First-principles data

tetragonal NiFeZrSi₂ [#119]
functional: r2SCAN
Neel temperature: 116 K

tetragonal Al₄FeY₂Ge₂ [#139]
functional: r2SCAN
Neel temperature: 257 K
fastest magnon speed: 160 km/s

monoclinic Mn₂BaO₄ [#11]
functional: r2SCAN
Neel temperature: 141 K
mean field temperature: 341 K
Curie Weiss temperature: -384 K
magnon bandwidth: 48 meV
fastest magnon speed: 20 km/s

trigonal Ta₂FeS₄ [#164]
functional: r2SCAN
Neel temperature: 125 K
mean field temperature: 153 K
Curie Weiss temperature: 120 K
magnon bandwidth: 33 meV

monoclinic In₅Co₂Ti₄ [#10]
functional: r2SCAN
Neel temperature: 86 K
Curie Weiss temperature: 132 K

tetragonal RuAg₃O₄ [#91]
functional: r2SCAN
Neel temperature: 105 K
mean field temperature: 159 K
Curie Weiss temperature: -34 K
magnon bandwidth: 44 meV
fastest magnon speed: 8.7 km/s

orthorhombic AuNiF [#31]
functional: r2SCAN
Neel temperature: 276 K
mean field temperature: 429 K
Curie Weiss temperature: 54 K
magnon bandwidth: 238 meV
fastest magnon speed: 34 km/s

tetragonal CuCaO₂ [#123]
functional: r2SCAN
Neel temperature: 257 K

full-Heusler SnTiFe₂
functional: r2SCAN
Neel temperature: 256 K
mean field temperature: 536 K
magnon bandwidth: 535 meV

hexagonal TiBr₂ [#186]
functional: r2SCAN+U+rVV10
Neel temperature: 21 K
mean field temperature: 49 K

tetragonal MoCs₂I₂Cl₄ [#139]
functional: r2SCAN+U+rVV10
Neel temperature: 13 K
mean field temperature: 17 K
magnon bandwidth: 4.6 meV
fastest magnon speed: 3.3 km/s
slowest magnon speed: 2.7 km/s

NbVIr2 [P4/mmm]
functional: r2SCAN
Neel temperature: 253 K
mean field temperature: 383 K
Curie Weiss temperature: -325 K
magnon bandwidth: 160 meV
fastest magnon speed: 85 km/s

tetragonal Zn₃Co [#139]
functional: r2SCAN
remark: With all its spins parallel, the crystal lies 2.2 meV per spin above this order in r2SCAN, which is far less than in the model. So its spins don't follow the model, and none of these values can be relied on
Neel temperature: 551 K
Curie Weiss temperature: -117 K
fastest magnon speed: 160 km/s

orthorhombic CoMgLa [#63]
functional: r2SCAN
Neel temperature: 456 K
magnon bandwidth: 1530 meV
fastest magnon speed: 94 km/s

tetragonal Zr₂Sc₂Y [#127]
functional: r2SCAN
Neel temperature: 84 K
mean field temperature: 99 K
Curie Weiss temperature: 67 K
magnon bandwidth: 133 meV

tetragonal V₂BaP₂ [#139]
functional: r2SCAN
Neel temperature: 233 K
fastest magnon speed: 110 km/s

VNiRhPt [I-4m2]
functional: r2SCAN
Neel temperature: 142 K
mean field temperature: 159 K
Curie Weiss temperature: 106 K

tetragonal Fe₂ZrSiP [#107]
functional: r2SCAN
Neel temperature: 228 K
mean field temperature: 376 K
magnon bandwidth: 333 meV

orthorhombic Al₄FeSr [#51]
functional: r2SCAN
Neel temperature: 244 K
slowest magnon speed: 21 km/s

monoclinic GeVSe₄ [#10]
functional: r2SCAN
Neel temperature: 221 K
mean field temperature: 283 K
Curie Weiss temperature: 158 K
magnon bandwidth: 181 meV
fastest magnon speed: 55 km/s
slowest magnon speed: 17 km/s

rhombohedral RuAgO₃ [#167]
functional: r2SCAN
Neel temperature: 129 K
mean field temperature: 380 K
Curie Weiss temperature: -645 K
magnon bandwidth: 67 meV
fastest magnon speed: 20 km/s
slowest magnon speed: 8.4 km/s

monoclinic Mo₂FeS₄ [#15]
functional: r2SCAN
Neel temperature: 56 K
mean field temperature: 191 K
magnon bandwidth: 30 meV
fastest magnon speed: 8.6 km/s
slowest magnon speed: 1.9 km/s
experimental value: Mo2FeS4 (Cc): Néel temperature 110 K (for Fe, of the Fe moments, on a powder)

Bi2MnPdO6 [R3]
functional: r2SCAN
Neel temperature: 153 K
mean field temperature: 202 K
Curie Weiss temperature: -168 K
magnon bandwidth: 24 meV
fastest magnon speed: 15 km/s

triclinic VNbCa₂O₆ [#2]
functional: r2SCAN
Neel temperature: 90 K
mean field temperature: 120 K
Curie Weiss temperature: -131 K
magnon bandwidth: 36 meV
fastest magnon speed: 19 km/s
slowest magnon speed: 13 km/s